First-principles data

hexagonal VPt3 (P6_3/mmc), spins alternating (0001) planes; r2SCAN+rVV10; calculated band gap 0.0 eV
Mg2SnSiAs4 (I-4), -2% biaxial strain in the (100) plane; HSE06; calculated band gap 2.0 eV
tetragonal BaSrTi2O6 (P4mm); HSEsol; calculated band gap 3.2 eV; vs measured: Ba0.5Sr0.5TiO3 (alloy, Pm-3m): optical gap = 3.96 eV (film)
monoclinic Mg3Y2Lu2Co2 (Pm); HISS; calculated band gap 0.0 eV
Al7P4Sb3 (R3), -3% biaxial strain in the (11-20) plane, other dimensions held; TPSSh; calculated band gap 1.5 eV
trigonal Co2AlSn2 (P-3m1), +1% biaxial strain in the (10-10) plane; HSE06; calculated band gap 0.0 eV
orthorhombic BaLaCuS2Se (Cmcm); HSE06; calculated band gap 2.2 eV
rhombohedral Bi2Se2Te (R3m); GW (G₀W₀@r2SCAN); calculated band gap 0.7 eV; vs measured: Bi2Se2Te (alloy, R-3m): band gap = 0.25 eV (ARPES at 10-80 K)
La2Au3Al4Ge (P-4m2), -3% uniaxial strain along [100], other dimensions held; r2SCAN+SOC; calculated band gap 0.0 eV
rhombohedral Lu8O8H7F (R3m), at 5 GPa; HSE06; calculated band gap 4.3 eV
tetragonal MgSn5O6 (P4mm), at 3 GPa; HSE06@PBE; calculated band gap 0.6 eV
hexagonal Hf3Zr3AgSb2 (P-62m); PBEsol; calculated band gap 0.0 eV
BaGdO6I (P312); LC-ωPBE; calculated band gap 9.3 eV
rhombohedral MgNSe3 (R-3); TM; calculated band gap 0.0 eV
trigonal Na2TiF6 (P-31m); DD-r2SCANH; calculated band gap 10.7 eV
orthorhombic Cs2BaTe2 (Ibam); HSE06; calculated band gap 2.6 eV
orthorhombic Mg2C3 (Pnnm), at 3 GPa; mTASK; calculated band gap 2.7 eV
monoclinic ZnHgSe2 (P2_1/m), on the lattice of ZnHgS2; HSE06; calculated band gap 1.0 eV
orthorhombic LuAl2GaN4 (Cmmm); HSE06; calculated band gap 3.4 eV
orthorhombic Bi2Al3P3S3 (Pmm2), on the lattice of In2Al3P3S3; N12; calculated band gap 0.0 eV
tetragonal CO2 (P4_2/mnm), at 1.5 GPa; HSE06+D3; calculated band gap 8.4 eV
rhombohedral CuB2GeO6 (R-3), on the lattice of CdB2GeO6; r²SCAN; calculated band gap 0.0 eV
γ-Ge3N4, -2.4% biaxial strain in the (110) plane, other dimensions held; r2SCAN50; calculated band gap 6.4 eV
C2F4 (P21/c), at 6 GPa; DD-PBE0; calculated band gap 9.7 eV